Calculated properties

Within HSE06 hybrid DFT, the (100) surface of InAl2P2As (space group I-4m2, No. 119) (6.0 Å film) is found to have an EA of 4.74 eV. An In_Cu center in Cu3Sn (space group P6_3/mmc, No. 194) (1 in 18) was studied in DFT (PBEsol), where its substitutional energy equals 0.98 eV. Co6CuAu11In12 (space group P31m, No. 157) was studied in HISS, where its density of states within about 0.4 eV of the Fermi energy equals 0.216 states/eV per atom and its largest local spin magnetic moment μ_spin equals 1.994 Bohr magnetons. The (010) surface of Ni3AgSn2Sb (space group Cm, No. 8) (4.1 Å film) was studied in GAM, where its density of states within about 0.2 eV of the Fermi energy equals 0.694 states/eV per atom. Within DFT (PBEsol), the (110) surface of Ca2Pd2In3 (space group C2/m) (8.0 Å film) (remark: doubtful) is found to have a density of states within about 0.2 eV of the Fermi energy of 0.509 states/eV per atom. TlSnGaF6 (space group P3, No. 143) was studied in r2SCAN meta-GGA, where its a equals 5.688 Å and its unit cell dimension c equals 5.280 Å. Within r2SCAN meta-GGA, the (100) surface of LaPtPdAl2 (space group P4/nmm, No. 129) (8.7 Å film) is found to have a density of states within about 0.2 eV of the Fermi energy of 0.691 states/eV per atom. Within HSE06 hybrid DFT, a thin (11-20)-oriented layer of La3ZnN (about 11 Å thick (on the ordered crystal's own axes)) is found to have a work function Φ of 2.12 eV. The (110) surface of TiRu5Si4 (space group P4/mmm) (6.2 Å film) was studied in r2SCAN meta-GGA, where its work function Φ equals 4.79 eV. A Ti_W center (next to 7 Ta and 7 W) in Ta7W5 (space group Cmmm, No. 65) (1 in 10) was studied in BLYP, where its density of states within about 0.4 eV of the Fermi energy equals 0.939 states/eV per atom. Within r2SCAN meta-GGA, the (010) surface of GaAl3BAs5 (space group Imm2, No. 44) (7.7 Å film) is found to have a calculated VBM–CBM gap of 0.75 eV. Within HSE06 hybrid DFT, the (010) surface of Ga3Al2P4Sb (space group Cm, No. 8) (5.9 Å film) is found to have a VBM depth below vacuum of 5.76 eV. Sc6PtSe2 (space group P-62m, No. 189) was studied in HISS, where its density of states within about 0.4 eV of the Fermi energy equals 0.681 states/eV per atom. A neutral V_Te center in Hf4S2Se5Te (space group Pm, No. 6) (48-atom cell, from the pure elements) was studied in MACE-MPA-0+D3(BJ) (machine-learned potential), where its ΔEf equals 2.08 eV. Within r2SCAN meta-GGA, a Sn_Sb center in In4GaP3Sb2 (space group F222, No. 22) (1 in 6) is found to have a substitutional energy of 0.90 eV. Within N12, the (101) surface of CuSn4 (space group P4/nbm, No. 125) (6.4 Å film) is found to have a work function Φ of 3.80 eV. Within HSE06 hybrid DFT, the (10-10) surface of YPdZn (space group P-62m, No. 189) (12.5 Å film) (remark: doubtful: it includes the strain energy of another functional's geometry) is found to have a surface energy σ of 1.36 J/m². Within r2SCAN meta-GGA, a Bi_Sn center (site 2 of 2) in CuSn2Sb3 (space group Cc, No. 9) (1 in 12) is found to have a density of states within about 0.4 eV of the Fermi energy of 0.176 states/eV per atom. NiSe2 (space group I4_1/amd, No. 141) was studied in r2SCAN meta-GGA, where its cell volume per atom equals 20.1 A^3/atom. Experiment gives NiSe2 (Pa-3) a volume of 17.65 Å³/atom (diffraction). Within r2SCAN+SOC, the (10-10) surface of Mg2Ge (space group P-62m) (6.2 Å film) is found to have a work function Φ of 3.96 eV. A neutral N_i center in Ag3Sn (space group P6_3/mmc, No. 194) (24-atom cell, Sn-rich) was studied in DFT-LDA (remark: doubtful: it includes the strain energy of another functional's geometry), where its ΔEf equals 1.84 eV. The (001) surface of VPd (space group P4/nmm, No. 129) (11.9 Å film) was studied in DFT (PBEsol), where its work function Φ equals 4.94 eV. Within HSE06 hybrid DFT, LaPdGa (space group P-6m2) is found to have a ΔHf of -0.94 eV per atom. A La_Sr center in SrMgNiGa (space group R3m, No. 160) (1 in 8) was studied in DFT (PBEsol), where its substitutional energy equals -0.14 eV.